Calculated properties

- rhombohedral SrAgZnGa (R3m): PBEsol bulk resistivity at room temperature 29.4 uOhm cm
- hexagonal Zr2CAs (P63/mmc): PBEsol bulk resistivity at room temperature 57.5 uOhm cm
- hexagonal Ti4CdC2P (P-6m2): r2SCAN bulk resistivity at room temperature 29.0 uOhm cm
- tetragonal YHfAl (P4/nmm): r2SCAN bulk resistivity at room temperature 77.0 uOhm cm
- YScAs (P4/nmm): r2SCAN bulk resistivity at room temperature 46.1 uOhm cm
- trigonal ordered Ba0.5Sr0.5CuGa (P-3m1), same cell size and shape as BaSrPd2Ga2: r2SCAN bulk resistivity at room temperature 39.6 uOhm cm
- orthorhombic TaVSn (Imma), same cell size and shape as TaVAl: PBEsol bulk resistivity at room temperature 56.0 uOhm cm
- hexagonal TiVB4 (P6/mmm): r2SCAN bulk resistivity at room temperature 8.0 uOhm cm
- rhombohedral AlLaPtAu (R3m): PBEsol bulk resistivity at room temperature 18.3 uOhm cm
- rhombohedral Ba2CuAu (R3m): PBEsol bulk resistivity at room temperature 29.6 uOhm cm
- orthorhombic AlTi (Cmme): r2SCAN bulk resistivity at room temperature 48.5 uOhm cm [experimental value: AlTi (P4/mmm): resistivity = 31 μΩ cm (295 K)]
- Y4CNS2 (P2/m): PBEsol bulk resistivity at room temperature 19.6 uOhm cm